Computed values

When Mn3O4 (I41/amd) is measured, the formation enthalpy is -1387 kJ/mol (298 K). With DFT (PBEsol), we obtain for hausmannite (manganomanganic oxide) a formation energy of -1.58 eV/atom.
With r²SCANh, we obtain for Cs2AgVS4 (Fddd, #70) a formation energy of -1.19 eV/atom.
Experimentally, PdS2 (Pbca) has a formation enthalpy of -19 kcal/mol. Calculations on orthorhombic palladium disulfide with LAK yield a formation energy of -0.35 eV/atom.
Experimentally, HfRh (Pm-3m) has a formation enthalpy of -192 kJ/mol (give or take 0.023). Calculations on HfRh (Pm-3m, #221) with B3LYP yield a formation energy of -1.00 eV/atom.
Calculations on defect chalcopyrite HgIn2Te4 with HSEsol yield a formation energy of -0.40 eV/atom.
Calculations on C15 TaV2 (Fd-3m) with r2SCAN meta-GGA yield a formation energy of -0.12 eV/atom.
Measurements on SrCl2 (Fm-3m) find a formation enthalpy of -828.4 kJ/mol, or -2.862 eV/atom (298 K). With DFT (PBE), we obtain for fluorite-type strontium dichloride (Fm-3m, #225) a formation energy of -2.54 eV/atom.
As measured, Pb3O4 (P42/mbc) has a formation enthalpy of -1.064 eV/atom (red lead, 298 K). Calculations on minium (trilead tetraoxide) with rVV10 yield a formation energy of -1.15 eV/atom.
Experiment gives AlN (P63mc) a formation enthalpy of -318 kJ/mol (hexagonal, 298 K). Calculations on wurtzite aluminium nitride (P63mc, #186) with r2SCAN meta-GGA yield a formation energy of -1.62 eV/atom.
Calculations on Cs2MgGe3Se8 (P212121, #19) with optB86b-vdW yield a formation energy of -0.73 eV/atom.
Calculations on europium diselenide (I4/mcm, #140) with B3LYP yield a formation energy of -1.50 eV/atom.
As measured, YF3 (Pnma) has a formation enthalpy of -1718.8 kJ/mol (298 K). With RPA, we obtain for orthorhombic yttrium(III) fluoride (structure relaxed at the r²SCAN level) a formation energy of -4.41 eV/atom.
Measurements on La2O2S (P-3m1) find a formation enthalpy of -1724 kJ/mol (powder, average of compiled experimental values). With HSE06 hybrid DFT, we obtain for hexagonal lanthanum oxysulphide (P-3m1, #164) a formation energy of -3.33 eV/atom.
In experiments on Ta3N5 (Cmcm), the formation enthalpy is -849.8 kJ/mol (powder, high-temperature oxide melt drop solution calorimetry). With DFT (PBE), we obtain for anosovite-type tritantalum pentanitride a formation energy of -1.04 eV/atom.
Experiment gives BeO (P63mc) a formation enthalpy of -609.4 kJ/mol, or -3.158 eV/atom (298 K). Calculations on wurtzite BeO (P63mc) with vdW-DF3-opt2 yield a formation energy of -2.96 eV/atom.
With RPBE, we obtain for Li2In2GeS6 (Cc) a formation energy of -0.74 eV/atom.